Task: estimate the HSE06 result for Mg2PbP2 (Pnma, no. 62).
Answer: calculated E_g 1.18 eV

Q: What does r2SCAN+rVV10 give for NiBi6Br (Cm, no. 8)?
A: The largest principal value of ω_p is 3.60 eV and the ratio of the highest to the intermediate plasma energy ħω_p is 3.3.

Q: What does HSE06 give for ilmenite-type ZnGeO3?
A: The calculated E_g is 4.43 eV.

Q: What does r2SCAN give for Li3LaBi2 (P-3m1, no. 164)?
A: The V/N is 24.6 A^3/atom.
When it is measured, the volume is 24.06 Å³/atom (200 K, diffraction).